Computed values

With HSE06, we obtain for BiInO4 (P2/c) (remark: with spin-orbit coupling) a decomposition energy (negative if stable) of 69 meV/atom.

Calculations on ZnSnAsP (I212121) with evGW0 yield a calculated band gap of 1.21 eV.

Calculations on Ge$_3$Mg$_2$O$_8$ (#212) with HSE06 yield a mean atomic volume of 10.8 Å^3/atom.

Calculations on O$_5$Sc$_2$Sr$_2$(211) (#46) with r²SCAN+rVV10 yield a surface formation energy of 1.33 J m⁻².

With r2SCAN, we obtain for Ba2SrMoO6 (C2/m) a total magnetic moment per atom of 0.00 μB/atom.

With r2SCAN, we obtain for ilmenite-type zinc metatitanate a ρ of 5.20 g/cm^3, a decomposition energy (negative if stable) of 9 meV/atom and an E$_{coh}$ of 5.59 eV/atom. In experiments on ZnTiO3 (R-3), the density is 5.16 g/cm³.

With r²SCAN+rVV10, we obtain for Sn$_3$Y$_5$ (#193) (remark: the magnetic order is undecided) a site magnetic moment (max.) of 0.03 μ_B, a J$_s$ of 0.01 T, an absolute DOS spin polarization at E$_F$ of 0.00 % and an energy by which FM order is favored over the best competing order of 0.0 meV per magnetic atom.

With r2SCAN, we obtain for Ni7RhGe8 (P-1) an E$_f$ of -0.30 eV/atom.

Calculations on GeMgO$_6$Te (#102) with r2SCAN yield a modulus of rigidity of 118 GPa and an elastic modulus of 296 GPa.

With r²SCAN+rVV10, we obtain for As$_4$CdIn$_4$Se (#160) an E$_f$ of -0.42 eV/atom.

With r2SCAN, we obtain for ordered Ta$_{0.25}$Nb$_{0.75}$C(201) (#65) (remark: on (201), O next to Ta, H to C) an adsorption energy ΔE$_{ads}$ of H$_2$O dissociated into neighboring fragments, calculated with r2SCAN of -0.59 eV.

Calculations on Co(C$_5$H$_3$ON$_4$)(N$_3$)·H$_2$O (#14) with r²SCAN+rVV10 (remark: the magnetic order is undecided) yield a site magnetic moment (max.) of 2.53 μ_B, a J$_s$ of 0.17 T and an energy by which FM order is favored over the best competing order of -1 meV per magnetic atom.

Calculations on the (20-25) surface of Sc2MnFe3 (R-3m) with r2SCAN yield a surface formation energy of 1.94 J m⁻².

With r²SCAN+rVV10, we obtain for Mg3In2Se6 (R-3m) a ρ of 4.78 g/cm^3, a decomposition energy (negative if stable) of 12 meV/atom and an E$_{coh}$ of 3.55 eV/atom.

Calculations on L12 AlCu$_3$(111) with r2SCAN yield a surface formation energy of 1.47 J m⁻².

Calculations on a dilute Se solute in V8C7 (P4332) with LDA yield an enthalpy of solution of Se substituting for C of 3.66 eV, an E$_{sol}$(Se_C) at the solubility limit of 4.16 eV and a misfit volume of substitutional selenium on the carbon sublattice of 13.3 Å³.

Calculations on Hg2ZnTeS2 (Cmc21) with r²SCAN+rVV10 yield a particle flatness (Wulff model) of 1.02, a relative area of the most exposed facet family in the Wulff construction of 30 %, a ⟨γ⟩_Wulff of 0.377 J m⁻² and a formation energy ΔE$_f$ for a 5 nm crystallite of -0.287 eV/atom.

With r2SCAN, we obtain for the (103) surface of ZrNbGe (Pnma) an electron work function of 4.01 eV.

Calculations on Al$_4$Y$_3$ (#71) with r2SCAN yield a mean atomic volume of 23.1 Å^3/atom.

With r²SCAN+rVV10, against HSE06's band edges, we obtain for the H interstitial in ordered Mg$_{0.75}$Cd$_{0.25}$Te (#215) a depth of the deepest CTL from the closest band edge of 1.28 eV, a donor energy level below the bottom of the conduction band of 1.47 eV, an acceptor level above the VBM of 1.28 eV and a ΔE$_{form}$(H_i, q = +1) at the VBM of 0.83 eV.

Calculations on Ag2Ga2TeS3 (C2) with r²SCAN+rVV10 yield a bulk modulus B$_0$ of 60 GPa.

With r²SCAN, against HSE06's band edges, we obtain for the C interstitial in Lu$_2$Mo$_4$O$_{15}$ (#14) a donor energy level below the bottom of the conduction band of 1.77 eV, an acceptor level above the VBM of 4.30 eV and a depth of the deepest CTL from the closest band edge of 2.11 eV.

Calculations on double perovskite La$_2$LiO$_6$Re with r²SCAN+rVV10 yield a mean atomic volume of 12.3 Å^3/atom.

With derived from a search for surface states (r²SCAN+rVV10), we obtain for Zn2Sn2AsP3 (C2) (remark: may differ on a face or cut of like energy) a surface band gap as a percentage of the bulk gap at the semi-local level of 66 %.

With r2SCAN, we obtain for Al$_{11}$Mg$_{17}$Tl(110) (#8) a NH$_3$ adsorption energy ΔE$_{ads}$ in the molecular state from r2SCAN of -0.93 eV.

With r²SCAN+rVV10, we obtain for As$_2$Sn$_2$Sr (#166) a modulus of rigidity of 35 GPa and an elastic modulus of 85 GPa.

Calculations on Sc$_2$Se$_3$ (scandium(III) selenide) (#70) with derived from HSE06, and from the study of doping limits (r²SCAN, against HSE06's band edges) yield a width of the Fermi-level window between the doping limits of 2.04 eV.

Calculations on F$_8$SrY$_2$ (#12) with an estimate of Ce³⁺'s light (PBEsol ΔSCF and a learned potential's force constants, scaled to measurement) yield a predicted energy of the 5d–4f luminescence of Ce³⁺ of 3.81 eV.

Calculations on černýite (copper cadmium tin sulfide) with r2SCAN yield an optical dielectric constant calculated with r2SCAN of 9.91.

With a search for surface states (r²SCAN), we obtain for BaAu2O4 (I41/a) (remark: may differ on a face or cut of like energy) a calculated extent of unoccupied surface states into the band gap of 0.01 eV, a calculated extension of filled surface states into the gap from the valence band edge of 0.41 eV and a calculated energy range of the band gap covered by surface states of 0.42 eV.

With r2SCAN, we obtain for B$_2$Ir$_5$Mg$_2$Si (#127) a mean atomic volume of 12.6 Å^3/atom. In the lab, it shows a volume of 12.56 Å³/atom (diffraction).

Calculations on AlFeO$_3$ (#148) with HSE06 yield a calculated E$_g$^dir of 3.54 eV, a ρ of 4.67 g/cm^3 and a decomposition energy (negative if stable) of 38 meV/atom.